* tetragonal intermetallic Mn2Au3 [I4/mmm]: PBEsol+DMFT largest lasting moment of a d shell in the paramagnet 3.905 μB, largest instantaneous moment of a d shell 3.988 μB
* AuPt2CoGe2 [P-6m2]: MS1 density of states within about 0.2 eV of the Fermi level 0.573 states/eV per atom
* B1 caesium chloride: WC bulk modulus 14 GPa; vs measured: CsCl (CsCl structure, Pm-3m): bulk modulus = 17.3 GPa (300 K)
* triclinic CaLa3Pt2Si2 (calcium lanthanum platinum silicide) [P1]: HSE06 hybrid DFT calculated band gap 0.0 eV
* monoclinic Y6CAs2S3 [C2/m]: DFT (PBEsol) density of states within about 0.4 eV of the Fermi level 0.255 states/eV per atom
* tetragonal Sn3CGe2 [P-4m2], -0.75% [001] uniaxial strain: r2SCAN meta-GGA mean transverse strain 0.228 %
* monoclinic silicon(IV) selenide (SiSe2) [P21/c]: HSE06+D3 volume 29 Å³/atom; vs measured: SiSe2 (Ibam): volume = 28.28 Å³/atom (diffraction)
* monoclinic cobalt phosphoselenide (CoPSe) [P21/c], at a pressure of 6 GPa: HSE06 hybrid DFT volume 14 Å³/atom
* orthorhombic intermetallic Pt10GaPb [Pmmm]: PET-MAD-S 1.6 (machine-learned potential) lowest optical phonon at the zone centre (negative if imaginary) 36.74 cm⁻¹
* orthorhombic HfSi2O6 [C222], at a pressure of 5 GPa: DFT (PBEsol) volume 16 Å³/atom
* rhombohedral TiVCN [R3m]: PET-OMAD-S (machine-learned potential) formation energy -1.2 eV/atom
* tetragonal intermetallic Ti3Pd5 [P4/mmm], at a pressure of 15 GPa: DFT (PBEsol) volume 14 Å³/atom
* trigonal PbInIO6 [P312]: r2SCAN meta-GGA bulk modulus 95 GPa
* rhombohedral intermetallic PdCoSn6 [R-3]: r2SCAN+rVV10 density of states within about 0.2 eV of the Fermi level 0.594 states/eV per atom
* tetragonal intermetallic Mn2RuGa3 [P4/mmm]: PET-OMat-S (machine-learned potential) (remark: doubtful: it relaxed to a cell whose proportions differ from the given one's by over 8%) bulk modulus 114 GPa
* PtNb2Se6 [C2/m]: MS1 (remark: doubtful: it includes the strain energy of another functional's geometry) formation energy -0.6 eV/atom
* CaZn2O3 [P3m1], at 6 GPa: GLLB-SC (remark: doubtful) hole mass (harmonic mean over directions) 1.426 m_e
* MgSn3O4 [P4mm], at 1 GPa: r2SCAN+D3(BJ) lattice constant a 3.813 Å, lattice constant c 9.172 Å, density 5.534 g/cm³, mean distance to the nearest neighbour 2.118 Å, shortest distance from Sn to its first shell of neighbours 2.190 Å, longest distance from Sn to its first shell of neighbours 2.251 Å
* CoNi2 [C2/m]: DFT (PBEsol) shortest distance from Ni to its first shell of neighbours 2.426 Å, longest distance from Ni to its first shell of neighbours 2.476 Å
* CeSF [P4/nmm], -0.75% biaxial strain in the (001) plane: HSE06 hybrid DFT net magnetic moment 0.3 μB/atom
* Pb2GeO4 [I4/mmm]: MACE-MPA-0 (machine-learned potential) lowest optical phonon at the zone centre (negative if imaginary) -70.01 cm⁻¹
* tetragonal intermetallic IrNi3Cu3 [I4mm]: N12 density of states within about 0.2 eV of the Fermi level 1.127 states/eV per atom, spin polarisation near the Fermi level -45.23 %, largest spin moment on one atom 0.491 μB
* tetragonal RhPdNi2Ge2 (rhodium palladium nickel germanide) [P4mm], [100] axis strained by +1.5%, remaining dimensions unchanged: vdW-DF-cx density of states within about 0.2 eV of the Fermi level 0.411 states/eV per atom
* rhombohedral BiTl4Hg4Cs4Sb3 [R3m]: SOGGA (remark: doubtful: it includes the strain energy of another functional's geometry) formation energy -0.1 eV/atom